Relaxed structures from a DFT study of Ba on Si's site in HfSiO4 (I41/amd)

They can include metastable forms and reference structures, such as a clean host or a free molecule. Learned potentials proposed many of the starting structures, and made any amorphous part.

A periodic cell (BaHf16O64Si15, charge +3, atomic moments summing to 0.9 μB), relaxed in r2SCAN with forces of up to 0.40 eV/Å left:
96
Lattice="6.5812 -6.5812 5.9708 6.5812 6.5812 5.9708 -6.5812 -6.5812 5.9708" pbc="T T T"
O 1.186 -1.555 2.626
O -1.216 -1.772 2.668
O 1.439 1.243 3.667
Si 0.003 -1.661 3.751
Hf 3.517 1.601 3.847
O 3.284 -2.874 4.122
O 3.341 -0.447 4.158
O 0.048 -2.887 4.806
O -0.043 -0.47 4.863
Hf 0.025 -4.933 5.216
Si 3.275 -1.671 5.218
O 4.514 -5.036 5.597
O -2.105 -4.936 5.597
O 2.083 -4.907 5.606
O 4.585 1.648 5.679
O -4.654 -4.941 5.828
O 2.126 1.641 5.762
O 2.075 -1.662 6.32
O 4.504 -1.611 6.271
Hf 6.543 -1.443 6.588
Si -3.259 -4.969 6.715
Si 3.291 -4.965 6.695
Hf 0.004 -1.662 6.739
O 6.191 -3.553 6.751
Si 3.368 1.638 6.774
Hf 6.57 4.816 6.751
O 0.011 -6.128 7.101
O 0 -3.704 7.118
O 6.616 0.495 7.099
O 6.633 2.864 7.127
O -3.247 -6.163 7.807
O 3.109 -6.164 7.778
O 3.372 -3.75 7.784
O -3.27 -3.749 7.825
O 3.374 0.419 7.837
O 3.366 2.858 7.831
O 5.597 -6.073 8.063
Hf -3.283 -8.237 8.189
Hf 3.269 -8.229 8.202
Si 0.037 -4.918 8.175
Ba 7.329 -4.249 8.177
Hf 3.289 -1.659 8.214
Si 6.608 1.659 8.221
O 1.21 -8.166 8.555
O -1.22 -8.146 8.554
O 7.782 -1.662 8.567
O 5.367 -1.604 8.578
O -1.2 -1.582 8.667
O 1.217 -1.589 8.664
O 5.291 -5.375 9.181
O -1.139 -4.915 9.29
O 1.221 -4.884 9.281
O 5.398 1.643 9.29
O 7.818 1.626 9.281
Si -0.004 -8.132 9.613
Hf 3.204 -4.96 9.674
Si 6.561 -1.637 9.671
Hf 3.346 1.634 9.682
Hf 9.856 1.632 9.679
Si 0.013 -1.561 9.758
O 3.248 -9.478 10.126
O 3.274 -7.039 10.11
O 3.291 -2.872 10.089
O 9.882 -2.894 10.117
O 9.85 -0.452 10.09
O 3.264 -0.419 10.139
O 0.006 -9.371 10.628
O 6.59 -3.01 10.569
O 0.008 -6.933 10.72
O 0.002 -2.816 10.805
O 6.592 -0.474 10.787
O 0.001 -0.373 10.917
Hf -0.051 -11.407 10.97
Si 3.278 -8.257 11.194
Hf 0.073 -4.873 11.175
Si 3.28 -1.66 11.186
Si 9.87 -1.662 11.187
Hf 6.641 -5.007 11.323
O 4.545 -4.935 11.535
O 2.106 -4.933 11.59
O 4.518 -1.683 12.237
O 8.642 -1.704 12.243
O 2.047 -8.259 12.264
O 4.495 -8.258 12.288
O 2.065 -1.654 12.283
O 11.088 -1.625 12.282
Si 3.346 -4.93 12.651
Hf 6.583 -1.611 12.664
O 6.6 -6.147 13.114
O 6.599 -3.7 13.065
O 3.327 -6.15 13.73
O 3.313 -3.725 13.74
Si 6.616 -4.903 14.144
Hf 3.34 -8.191 14.177
O 5.378 -4.908 15.196
O 7.819 -4.916 15.236

A periodic cell (BaHf42O168Si41, charge -2), relaxed in r2SCAN with forces of up to 0.20 eV/Å left:
252
Lattice="-13.1625 0 5.9708 -6.5812 -13.1625 0 3.2906 3.2906 14.927" pbc="T T T"
O -4.456 -8.062 0.288
O -6.126 -10.106 0.703
Si -3.285 -4.932 0.736
O -6.4 -12.815 0.827
O -9.884 -12.715 1.82
O -3.267 -6.137 1.825
O -3.288 -3.71 1.812
Si -6.577 -4.928 2.222
Hf -3.29 -1.652 2.235
Ba -7.321 -11.249 2.27
O -7.786 -8.352 2.621
O -5.349 -8.204 2.644
O -5.383 -1.654 2.625
O -1.229 -1.511 2.668
O -7.795 -4.932 3.302
O -5.362 -4.926 3.303
O -12.113 -11.521 3.358
Si -6.568 -8.24 3.713
Hf -9.869 -4.935 3.722
Hf -3.283 -4.942 3.715
Si -6.584 -1.636 3.724
Hf -10.101 -11.551 3.754
O -9.954 -9.428 4.121
O -9.836 -7.011 4.14
O -3.282 -6.998 4.137
O -9.856 -2.873 4.118
O -3.262 -2.882 4.147
O -3.484 -0.487 4.111
O -8.304 -11.673 4.365
O -13.152 -9.451 4.809
O -6.583 -9.436 4.828
O -13.158 -7.014 4.8
O -6.609 -7.003 4.771
O -6.58 -2.857 4.795
O -6.579 -0.421 4.811
O 0.061 -0.469 4.884
Si -9.882 -8.236 5.219
Hf -13.163 -4.931 5.227
Hf -6.586 -4.939 5.201
Si -9.855 -1.653 5.194
Si -3.324 -1.655 5.221
Hf -13.2 -11.514 5.273
Hf -6.51 -11.546 5.4
O -17.573 -11.59 5.514
O -11.085 -4.941 5.623
O -8.659 -4.926 5.62
O -4.514 -4.934 5.624
O -2.074 -4.936 5.622
O -15.201 -11.509 5.675
O -10.895 -11.512 5.674
O -8.672 -8.281 6.308
O -15.206 -8.239 6.274
O -11.096 -8.2 6.302
O -4.502 -8.186 6.298
O -11.063 -1.695 6.266
O -4.524 -1.683 6.318
O -8.641 -1.629 6.275
O -2.097 -1.572 6.292
Hf -13.14 -1.561 6.618
Si -16.472 -11.521 6.711
O -8.224 -11.44 6.674
Hf -13.158 -8.22 6.719
Hf -6.576 -8.246 6.703
Si -9.872 -4.929 6.706
Si -3.292 -4.927 6.695
Hf -6.588 -1.648 6.718
Si -9.791 -11.494 6.892
O -13.127 -10.304 7.134
O -13.165 -6.156 7.122
O -6.607 -6.153 7.094
O -13.171 -3.725 7.11
O -6.605 -3.72 7.106
O -6.55 0.439 7.133
O -6.279 -10.218 7.229
O 0.255 0.368 7.235
O -16.509 -10.281 7.755
O -9.87 -6.147 7.783
O -3.284 -6.139 7.775
O -9.867 -3.714 7.785
O -3.287 -3.706 7.77
O -9.909 0.424 7.781
O -10.086 -10.268 7.924
O -3.47 0.424 7.911
Si -13.181 -11.513 8.233
Si -6.658 -11.496 8.182
Hf -16.471 -8.234 8.188
Hf -9.89 -8.226 8.225
Hf -3.308 -8.217 8.2
Si -13.163 -4.925 8.191
Si -6.6 -4.942 8.177
Hf -9.897 -1.623 8.195
Hf -3.305 -1.617 8.219
O -14.388 -8.23 8.61
O -11.96 -8.192 8.629
O -7.806 -8.241 8.612
O -5.359 -8.142 8.636
O -5.382 -1.662 8.627
O -11.944 -1.647 8.611
O -7.81 -1.636 8.605
O -1.217 -1.616 8.605
O -5.377 -4.935 9.237
O -14.408 -11.51 9.28
O -11.993 -11.516 9.347
O -14.377 -4.936 9.275
O -11.947 -4.938 9.275
O -7.807 -4.937 9.269
O -1.251 1.663 9.324
O 1.157 1.653 9.32
O -18.531 -11.561 9.561
Hf -3.297 -4.91 9.646
Hf -16.604 -11.52 9.746
Si -13.182 -8.214 9.699
Si -6.589 -8.211 9.689
Hf -9.88 -4.922 9.684
Si -13.153 -1.613 9.696
Si -6.604 -1.64 9.696
Si -0.003 -1.643 9.688
Hf -9.923 -11.501 9.765
O -16.457 -9.429 10.109
O -9.878 -6.99 10.113
O -3.303 -6.982 10.097
O -9.869 -2.869 10.11
O -3.282 -2.832 10.084
O -9.862 -0.445 10.121
O -9.879 -9.42 10.159
O -3.291 -0.413 10.153
O -13.185 -2.87 10.741
O -13.167 -9.423 10.785
O -6.594 -9.421 10.776
O -13.184 -6.997 10.775
O -6.609 -6.993 10.767
O -6.616 -2.859 10.769
O -6.59 -0.434 10.784
O -0.011 -0.435 10.777
Hf -13.189 -11.512 11.179
Si -16.456 -8.217 11.182
Si -9.877 -8.193 11.205
Si -3.324 -8.208 11.167
Hf -13.166 -4.92 11.175
Hf -6.596 -4.924 11.164
Si -9.866 -1.655 11.194
Si -3.289 -1.643 11.197
Hf -0.008 1.652 11.16
O -2.081 -4.86 11.532
O -4.531 -4.811 11.496
O -11.094 -4.93 11.6
O -8.663 -4.927 11.597
O 2.059 1.572 11.556
O -4.52 1.657 11.634
O -2.082 1.66 11.633
O -17.586 -11.519 11.71
O -15.182 -11.514 11.651
O -4.543 -8.222 12.229
O -15.242 -8.222 12.265
O -11.098 -8.194 12.28
O -8.664 -8.194 12.279
O -11.067 -1.688 12.289
O -8.649 -1.649 12.276
O -4.512 -1.648 12.266
O -2.074 -1.642 12.275
Si -3.323 -4.861 12.575
Hf -13.181 -8.219 12.678
Hf -6.574 -8.218 12.665
Si -9.877 -4.931 12.677
Hf -13.148 -1.63 12.68
Hf -6.583 -1.64 12.681
Hf 0.002 -1.631 12.669
Si -9.792 1.648 12.74
Si -3.297 1.658 12.702
O -13.15 -10.286 13.106
O -6.576 -10.285 13.093
O -13.156 -6.147 13.087
O -6.592 -6.144 13.074
O -13.164 -3.715 13.074
O -6.577 -3.717 13.09
O -6.568 0.425 13.104
O -0.003 0.437 13.094
O -3.411 -6.118 13.53
O -3.291 -3.675 13.693
O -16.4 -10.291 13.804
O -9.887 -10.285 13.773
O -9.88 -6.147 13.759
O -9.862 -3.727 13.766
O -9.819 0.423 13.807
O -3.295 0.439 13.773
Hf -3.197 -8.217 14.12
Hf -9.907 -8.216 14.167
Si -13.158 -4.926 14.157
Si -6.581 -4.938 14.165
Hf -9.874 -1.652 14.183
Hf -3.288 -1.63 14.18
Si -6.579 1.65 14.171
Si -0.001 1.658 14.168
O -14.399 -8.205 14.575
O -11.968 -8.215 14.587
O -7.844 -8.236 14.571
O -5.378 -8.18 14.62
O -11.93 -1.71 14.612
O -7.794 -1.664 14.59
O -5.362 -1.644 14.584
O -1.212 -1.632 14.585
O -5.371 -4.955 15.246
O -14.378 -4.922 15.223
O -11.947 -4.924 15.245
O -7.801 -4.94 15.245
O -7.793 1.645 15.248
O -1.224 1.667 15.246
O 1.207 1.654 15.25
O -5.363 1.646 15.255
Hf -3.239 -4.938 15.508
Si -6.647 -8.223 15.639
Si -13.192 -8.215 15.657
Hf -9.874 -4.933 15.663
Si -6.576 -1.652 15.662
Hf -9.914 1.637 15.659
Hf -3.295 1.651 15.676
O -16.48 -9.434 16.075
O -9.919 -9.435 16.087
O -9.912 -7.007 16.082
O -9.859 -2.881 16.086
O -3.288 -2.833 16.058
O -9.879 -0.455 16.075
O -3.294 -0.408 16.084
O -13.19 -9.44 16.722
O -13.186 -6.993 16.725
O -6.661 -7.017 16.745
O -13.183 -2.858 16.735
O -6.57 -2.87 16.744
O -6.574 -0.438 16.739
Hf -13.169 -4.922 17.141
Hf -6.591 1.642 17.136
Si -9.984 -8.221 17.157
Hf -6.586 -4.927 17.16
Si -9.869 -1.661 17.161
O -8.659 1.577 17.513
O -11.088 -4.949 17.571
O -8.662 -4.933 17.564
O -4.512 1.658 17.573
O -15.242 -8.207 18.18
O -11.182 -8.215 18.237
O -11.088 -1.66 18.232
O -8.647 -1.663 18.231
Hf -13.194 -8.228 18.635
Si -9.877 1.588 18.585
Si -9.872 -4.942 18.653
O -13.116 -3.703 19.025
O -6.574 2.841 19.024
O -13.183 -6.133 19.052
O -9.885 2.845 19.556
O -9.87 0.396 19.688
Si -13.127 -4.904 20.118
O -11.948 -1.647 20.549

A periodic cell (BaHf42O168Si41), relaxed in r2SCAN with forces of up to 0.14 eV/Å left:
252
Lattice="-13.1625 0 5.9708 -6.5812 -13.1625 0 3.2906 3.2906 14.927" pbc="T T T"
O -4.482 -8.165 0.307
Si -3.289 -4.949 0.736
O -6.429 -12.823 0.889
O -6.398 -10.197 0.869
O -9.95 -12.709 1.828
O -3.282 -6.153 1.826
O -3.289 -3.727 1.816
Si -6.579 -4.947 2.225
Hf -3.292 -1.684 2.225
Ba -7.416 -11.468 2.448
O -5.371 -1.646 2.634
O -7.81 -8.38 2.655
O -5.36 -8.225 2.655
O -1.227 -1.484 2.686
O -12.161 -11.521 3.318
O -7.793 -4.946 3.313
O -5.364 -4.938 3.31
Hf -10.256 -11.534 3.667
Si -6.576 -8.261 3.723
Hf -9.869 -4.94 3.729
Hf -3.289 -4.949 3.722
Si -6.58 -1.644 3.726
O -9.928 -9.494 4.142
O -9.856 -7.046 4.125
O -3.295 -7.005 4.145
O -9.844 -2.875 4.128
O -3.273 -2.858 4.128
O -3.436 -0.435 4.103
O -8.39 -11.692 4.769
O -13.179 -9.465 4.802
O -6.592 -9.467 4.835
O -13.159 -7.027 4.808
O -6.604 -7.029 4.79
O -6.57 -2.861 4.801
O -6.589 -0.421 4.803
O 0.086 -0.423 4.852
Si -9.882 -8.258 5.215
Hf -13.164 -4.941 5.231
Hf -6.584 -4.942 5.201
Si -9.849 -1.655 5.204
Si -3.314 -1.635 5.204
Hf -13.287 -11.522 5.264
Hf -6.271 -11.504 5.407
O -17.636 -11.526 5.564
O -11.074 -11.536 5.617
O -11.082 -4.944 5.626
O -8.656 -4.939 5.626
O -4.513 -4.935 5.622
O -2.078 -4.931 5.621
O -15.26 -11.518 5.685
O -8.545 -11.09 6.085
O -15.224 -8.241 6.285
O -11.098 -8.239 6.295
O -8.672 -8.238 6.304
O -4.512 -8.222 6.306
O -11.055 -1.692 6.28
O -4.514 -1.655 6.3
O -8.636 -1.632 6.286
O -2.081 -1.58 6.266
Hf -13.125 -1.586 6.632
Si -16.514 -11.518 6.737
Hf -13.172 -8.221 6.716
Hf -6.589 -8.214 6.718
Si -9.871 -4.927 6.708
Si -3.294 -4.93 6.698
Hf -6.585 -1.655 6.717
Si -9.998 -11.467 6.818
O -13.147 -10.309 7.127
O -13.162 -6.16 7.127
O -6.595 -6.151 7.104
O -13.177 -3.726 7.121
O -6.593 -3.722 7.109
O -6.574 0.433 7.126
O -6.386 -10.26 7.223
O 0.054 0.437 7.185
O -16.5 -10.294 7.798
O -9.879 -6.145 7.786
O -3.294 -6.141 7.78
O -9.862 -3.716 7.792
O -3.29 -3.705 7.767
O -9.915 0.425 7.804
O -3.339 0.435 7.801
O -10.019 -10.272 7.882
Si -13.167 -11.52 8.222
Hf -16.474 -8.238 8.202
Hf -9.892 -8.193 8.218
Hf -3.305 -8.215 8.216
Si -13.166 -4.93 8.197
Si -6.595 -4.936 8.188
Hf -9.883 -1.634 8.203
Hf -3.295 -1.643 8.2
Si -6.54 -11.501 8.259
O -14.389 -8.233 8.613
O -11.959 -8.207 8.62
O -7.81 -8.235 8.612
O -5.371 -8.175 8.627
O -11.935 -1.658 8.615
O -7.797 -1.643 8.611
O -5.367 -1.646 8.614
O -1.216 -1.634 8.597
O -14.372 -11.515 9.289
O -11.942 -11.532 9.296
O -14.381 -4.937 9.281
O -11.95 -4.935 9.282
O -7.807 -4.938 9.272
O -5.374 -4.933 9.253
O 1.243 1.618 9.333
O -1.22 1.68 9.276
O -18.472 -11.507 9.592
Hf -16.5 -11.518 9.736
Hf -9.874 -11.502 9.747
Si -13.178 -8.221 9.697
Si -6.593 -8.22 9.694
Hf -9.879 -4.917 9.693
Hf -3.298 -4.921 9.668
Si -13.137 -1.61 9.701
Si -6.585 -1.642 9.695
Si -0.004 -1.638 9.687
O -16.438 -9.44 10.131
O -9.877 -9.428 10.132
O -9.888 -6.994 10.104
O -3.315 -6.995 10.104
O -9.872 -2.86 10.119
O -3.291 -2.838 10.081
O -9.842 -0.433 10.131
O -3.28 -0.416 10.108
O -13.155 -9.435 10.779
O -6.588 -9.441 10.769
O -13.183 -7.003 10.772
O -6.61 -7.003 10.77
O -13.181 -2.85 10.76
O -6.593 -2.862 10.768
O -6.569 -0.432 10.779
O -0.014 -0.424 10.77
Si -16.458 -8.221 11.195
Si -9.884 -8.204 11.19
Si -3.342 -8.213 11.187
Hf -13.166 -4.929 11.174
Hf -6.591 -4.927 11.171
Si -9.859 -1.646 11.202
Si -3.285 -1.637 11.182
Hf -6.545 1.645 11.177
Hf 0.02 1.643 11.202
O -4.524 -4.866 11.536
O -2.082 -4.871 11.541
O -15.122 -11.512 11.645
O -11.095 -4.925 11.598
O -8.663 -4.929 11.597
O -4.479 1.647 11.61
O -2.058 1.647 11.612
O -17.496 -11.538 11.773
O -15.244 -8.216 12.274
O -11.102 -8.206 12.268
O -8.67 -8.207 12.26
O -4.559 -8.213 12.256
O -8.642 -1.652 12.281
O -11.07 -1.645 12.291
O -4.503 -1.64 12.257
O -2.069 -1.639 12.26
Si -3.305 -4.886 12.609
Hf -13.184 -8.221 12.676
Hf -6.593 -8.218 12.659
Si -9.878 -4.932 12.676
Hf -13.154 -1.645 12.675
Hf -6.57 -1.645 12.68
Hf 0.001 -1.646 12.674
Si -3.269 1.645 12.695
Si -9.677 1.645 12.781
O -13.124 -10.292 13.105
O -6.575 -10.295 13.096
O -6.595 -6.152 13.086
O -13.164 -6.144 13.081
O -13.165 -3.71 13.077
O -6.58 -3.722 13.088
O -6.541 0.424 13.102
O 0.012 0.433 13.098
O -3.324 -6.126 13.611
O -3.297 -3.69 13.712
O -16.344 -10.291 13.826
O -9.868 -10.296 13.761
O -9.886 -6.15 13.755
O -9.872 -3.724 13.764
O -9.749 0.419 13.83
O -3.276 0.429 13.769
Hf -9.93 -8.225 14.144
Hf -3.252 -8.227 14.182
Si -13.166 -4.928 14.157
Si -6.591 -4.938 14.166
Hf -9.859 -1.656 14.193
Hf -3.286 -1.651 14.177
Si -6.545 1.646 14.172
Si 0.008 1.65 14.176
O -14.405 -8.209 14.578
O -11.981 -8.217 14.583
O -7.875 -8.23 14.563
O -5.407 -8.215 14.637
O -7.785 -1.667 14.593
O -11.94 -1.65 14.591
O -5.356 -1.648 14.584
O -1.213 -1.646 14.584
O -14.387 -4.923 15.224
O -11.954 -4.925 15.242
O -7.81 -4.943 15.25
O -5.388 -4.948 15.258
O -7.756 1.642 15.257
O -5.338 1.638 15.259
O -1.214 1.655 15.253
O 1.209 1.65 15.268
Si -6.685 -8.227 15.623
Hf -3.264 -4.98 15.56
Si -13.201 -8.22 15.663
Hf -9.888 -4.935 15.661
Si -6.568 -1.649 15.665
Hf -9.838 1.634 15.697
Hf -3.286 1.632 15.672
O -16.489 -9.439 16.094
O -9.952 -9.448 16.075
O -9.954 -7.011 16.071
O -9.867 -2.881 16.084
O -3.299 -2.861 16.073
O -9.864 -0.457 16.092
O -3.286 -0.426 16.086
O -13.193 -9.445 16.728
O -13.199 -6.996 16.728
O -13.168 -2.855 16.733
O -6.568 -2.869 16.747
O -6.567 -0.441 16.749
O -6.683 -7.038 16.758
Si -10.06 -8.23 17.125
Hf -13.173 -4.928 17.143
Hf -6.591 -4.91 17.15
Si -9.867 -1.668 17.169
Hf -6.566 1.642 17.15
O -8.639 1.586 17.537
O -8.661 -4.961 17.572
O -11.093 -4.94 17.568
O -11.082 1.577 17.553
O -4.503 1.643 17.576
O -15.267 -8.218 18.203
O -11.215 -8.226 18.245
O -11.087 -1.665 18.241
O -8.645 -1.678 18.24
Hf -13.246 -8.225 18.648
Si -9.859 1.592 18.613
Si -9.881 -4.949 18.653
O -13.177 -6.141 19.049
O -13.145 -3.712 19.044
O -6.58 2.849 19.047
O -9.88 2.839 19.602
O -9.854 0.392 19.703
Si -13.148 -4.925 20.128
O -11.947 -1.657 20.555

A periodic cell (BaHf42O168Si41, charge +2, atomic moments summing to 1.7 μB), relaxed in r2SCAN with forces of up to 0.14 eV/Å left:
252
Lattice="-13.1625 0 5.9708 -6.5812 -13.1625 0 3.2906 3.2906 14.927" pbc="T T T"
O -4.507 -8.127 0.309
O -6.398 -10.078 0.622
O -6.47 -12.883 0.744
Si -3.286 -4.946 0.742
O -9.851 -12.694 1.835
O -3.289 -6.154 1.829
O -3.277 -3.723 1.821
Hf -3.298 -1.685 2.238
Si -6.576 -4.851 2.257
Ba -7.299 -11.335 2.359
O -7.782 -8.371 2.639
O -5.379 -8.222 2.633
O -5.367 -1.621 2.638
O -1.198 -1.5 2.674
O -12.159 -11.518 3.306
O -7.793 -4.9 3.326
O -5.357 -4.895 3.322
Hf -10.259 -11.534 3.648
Si -6.569 -8.248 3.746
Hf -9.866 -4.929 3.74
Hf -3.283 -4.947 3.732
Si -6.578 -1.63 3.731
O -9.92 -9.49 4.13
O -9.848 -7.045 4.124
O -3.307 -7.016 4.134
O -9.852 -2.87 4.139
O -3.26 -2.852 4.128
O -3.431 -0.434 4.105
O -8.346 -11.688 4.631
O -13.177 -9.476 4.801
O -6.577 -9.48 4.815
O -13.162 -7.043 4.805
O -6.597 -7.016 4.793
O -6.571 -2.847 4.808
O -6.59 -0.41 4.808
O 0.088 -0.434 4.869
Si -9.874 -8.26 5.214
Hf -13.162 -4.991 5.22
Hf -6.581 -4.924 5.221
Si -9.864 -1.652 5.216
Si -3.307 -1.633 5.209
Hf -13.288 -11.528 5.271
Hf -6.271 -11.524 5.421
O -17.67 -11.543 5.544
O -11.056 -11.536 5.604
O -11.09 -4.948 5.636
O -8.658 -4.938 5.632
O -4.507 -4.93 5.626
O -2.075 -4.93 5.622
O -15.273 -11.514 5.672
O -8.506 -11.143 5.971
O -15.24 -8.254 6.295
O -11.092 -8.245 6.29
O -8.658 -8.247 6.296
O -4.513 -8.233 6.298
O -11.084 -1.702 6.287
O -4.509 -1.655 6.302
O -8.652 -1.629 6.302
O -2.072 -1.581 6.269
Si -16.531 -11.524 6.712
Hf -13.166 -8.254 6.714
Hf -6.585 -8.212 6.73
Si -9.872 -4.931 6.715
Si -3.288 -4.928 6.701
Hf -13.132 -1.785 6.733
Hf -6.582 -1.652 6.718
Si -9.957 -11.481 6.784
O -13.146 -10.322 7.123
O -13.161 -6.198 7.124
O -6.587 -6.149 7.114
O -6.588 -3.721 7.117
O -6.574 0.428 7.124
O -6.401 -10.268 7.221
O -13.176 -3.787 7.153
O 0.07 0.432 7.196
O -16.551 -10.299 7.777
O -9.946 -10.28 7.842
O -9.872 -6.15 7.788
O -3.289 -6.14 7.778
O -9.872 -3.717 7.797
O -3.281 -3.705 7.775
O -9.941 0.425 7.789
O -3.299 0.434 7.783
Si -13.161 -11.529 8.222
Hf -16.445 -8.238 8.198
Hf -9.884 -8.196 8.214
Hf -3.299 -8.216 8.188
Si -13.162 -5.004 8.224
Si -6.586 -4.935 8.199
Hf -9.858 -1.637 8.209
Hf -3.287 -1.641 8.201
Si 0.056 1.658 8.27
O -14.383 -8.251 8.615
O -11.953 -8.229 8.616
O -7.801 -8.232 8.61
O -5.367 -8.179 8.626
O -11.949 -1.659 8.608
O -7.788 -1.643 8.617
O -5.359 -1.64 8.614
O -1.207 -1.636 8.605
O -14.377 -11.518 9.277
O -11.93 -11.529 9.286
O -14.381 -4.972 9.29
O -11.943 -4.969 9.291
O -7.8 -4.935 9.28
O -5.367 -4.93 9.27
O 1.257 1.623 9.348
O -1.202 1.673 9.287
O -18.485 -11.547 9.569
Hf -16.489 -11.528 9.732
Hf -9.857 -11.502 9.732
Si -13.167 -8.236 9.699
Si -6.588 -8.217 9.695
Hf -9.871 -4.924 9.698
Hf -3.291 -4.911 9.663
Si -13.133 -1.62 9.727
Si -6.572 -1.64 9.699
Si 0.005 -1.637 9.696
O -16.451 -9.445 10.113
O -9.873 -9.43 10.122
O -9.88 -6.998 10.106
O -3.306 -6.983 10.089
O -9.874 -2.86 10.116
O -3.287 -2.837 10.093
O -9.845 -0.438 10.123
O -3.272 -0.41 10.107
O -13.148 -9.446 10.781
O -6.586 -9.437 10.775
O -13.173 -7.017 10.775
O -6.604 -7.002 10.777
O -13.172 -2.866 10.765
O -6.579 -2.858 10.775
O -6.559 -0.429 10.782
O -0.002 -0.424 10.782
Si -3.336 -8.216 11.13
Si -16.458 -8.23 11.186
Si -9.884 -8.209 11.187
Hf -13.16 -4.943 11.191
Hf -6.59 -4.92 11.18
Si -9.856 -1.649 11.205
Si -3.281 -1.628 11.182
Hf -6.54 1.643 11.183
Hf 0.024 1.645 11.212
O -15.125 -11.522 11.631
O -11.086 -4.926 11.605
O -8.653 -4.927 11.602
O -4.514 -4.867 11.57
O -2.073 -4.86 11.571
O -4.472 1.659 11.605
O -2.046 1.666 11.612
O -17.495 -11.537 11.752
O -4.545 -8.225 12.218
O -15.244 -8.223 12.264
O -11.096 -8.208 12.272
O -8.667 -8.208 12.262
O -11.066 -1.645 12.296
O -8.638 -1.649 12.281
O -4.49 -1.63 12.271
O -2.069 -1.632 12.271
Hf -6.613 -8.216 12.649
Si -3.294 -4.849 12.628
Hf -13.18 -8.228 12.678
Si -9.868 -4.926 12.679
Hf -13.147 -1.66 12.695
Hf -6.572 -1.638 12.683
Hf 0.007 -1.643 12.681
Si -3.262 1.673 12.686
Si -9.678 1.639 12.771
O -13.127 -10.294 13.109
O -6.551 -10.285 13.111
O -6.572 -6.153 13.102
O -13.163 -6.149 13.087
O -13.162 -3.718 13.086
O -6.57 -3.717 13.095
O -6.538 0.427 13.109
O 0.011 0.437 13.108
O -3.333 -6.184 13.56
O -16.342 -10.296 13.812
O -9.856 -10.277 13.761
O -9.867 -6.143 13.758
O -9.859 -3.72 13.77
O -3.289 -3.695 13.77
O -9.752 0.42 13.829
O -3.262 0.458 13.763
Hf -3.273 -8.23 13.998
Hf -9.924 -8.209 14.15
Si -13.164 -4.934 14.167
Si -6.568 -4.929 14.175
Hf -9.851 -1.652 14.194
Hf -3.281 -1.582 14.164
Si -6.546 1.649 14.181
Si 0.027 1.653 14.186
O -14.402 -8.213 14.577
O -11.973 -8.212 14.585
O -7.846 -8.234 14.573
O -5.361 -8.202 14.618
O -11.931 -1.651 14.6
O -7.777 -1.661 14.597
O -5.341 -1.635 14.595
O -1.216 -1.638 14.593
O -14.381 -4.926 15.24
O -11.948 -4.928 15.248
O -7.784 -4.942 15.264
O -5.35 -4.917 15.261
O -7.754 1.644 15.274
O -5.334 1.648 15.263
O 1.238 1.622 15.276
O -1.191 1.682 15.268
Si -6.637 -8.223 15.615
Si -13.197 -8.218 15.66
Hf -9.883 -4.925 15.655
Hf -3.266 -4.749 15.669
Si -6.561 -1.638 15.671
Hf -9.827 1.632 15.697
Hf -3.282 1.675 15.668
O -16.488 -9.445 16.063
O -9.95 -9.428 16.073
O -9.948 -6.996 16.07
O -9.86 -2.876 16.091
O -3.299 -2.774 16.108
O -9.857 -0.445 16.107
O -3.278 -0.371 16.086
O -13.187 -9.439 16.735
O -13.201 -6.999 16.736
O -13.162 -2.851 16.746
O -6.623 -7.032 16.752
O -6.552 -2.86 16.754
O -6.568 -0.433 16.759
Si -10.063 -8.211 17.123
Hf -13.163 -4.924 17.148
Hf -6.609 -4.896 17.156
Si -9.862 -1.664 17.173
Hf -6.558 1.646 17.161
O -8.659 -4.965 17.573
O -11.093 -4.948 17.569
O -11.073 1.604 17.596
O -8.637 1.612 17.578
O -4.501 1.664 17.58
O -15.267 -8.24 18.162
O -11.213 -8.216 18.247
O -11.078 -1.661 18.253
O -8.646 -1.678 18.253
Hf -13.225 -8.226 18.644
Si -9.883 -4.965 18.65
Si -9.852 1.578 18.65
O -13.202 -6.143 19.061
O -13.136 -3.709 19.052
O -6.589 2.854 19.06
O -9.888 2.869 19.644
O -9.849 0.396 19.757
Si -13.162 -4.921 20.135
O -11.94 -1.659 20.564
